Calculated properties

r²SCAN predicts that neodymium dititanate (Nd2Ti2O7) [#2] (no spin) has an average volume per atom of 12.4 Å^3/atom. In the lab, Nd2Ti2O7 (P21) shows a volume of 12.26 Å³/atom (293 K, diffraction).

r2SCAN+D4 gives HfTeSe [#156] an average volume per atom of 28.6 Å^3/atom.

r²SCAN gives Tc2RuSi2 [#107] an average volume per atom of 12.9 Å^3/atom.

r²SCAN predicts that CsNaPbF6 [#216] has an average volume per atom of 19.2 Å^3/atom.

r2SCAN+rVV10 gives Rb2BeSe2 [#72] an average volume per atom of 28.8 Å^3/atom.

r²SCAN predicts that YThSbP [#160] has an average volume per atom of 27.4 Å^3/atom.

r2SCAN+rVV10 gives NaPH2Se4 [#43] an average volume per atom of 22.4 Å^3/atom.

r2SCAN+rVV10 predicts that germanium monosulfide (GeS) [#12] has an average volume per atom of 23.6 Å^3/atom. When GeS (Pnma) is measured, the volume is 20.48 Å³/atom (diffraction).

r²SCAN predicts that Sr2GeC3H2 [#166] has an average volume per atom of 16.3 Å^3/atom.

r2SCAN+rVV10 gives SrICl3 [R3m] an average volume per atom of 36.9 Å^3/atom.

r2SCAN+rVV10 predicts that KMgC3Sb [P-3m1] has an average volume per atom of 19.3 Å^3/atom.

r2SCAN+rVV10 gives YSeI [Pmmn] an average volume per atom of 35.1 Å^3/atom.

r²SCAN predicts that magnesium fluorosilicate (MgSiF6) [#225] has an average volume per atom of 12.2 Å^3/atom.

r²SCAN predicts that La2NiAuSn2 [#156] has an average volume per atom of 25.3 Å^3/atom.

r2SCAN+rVV10 predicts that Sb3O4Cl [#13] has an average volume per atom of 17.8 Å^3/atom.

r2SCAN+rVV10 predicts that chalcopyrite magnesium silicon arsenide has an average volume per atom of 23.2 Å^3/atom.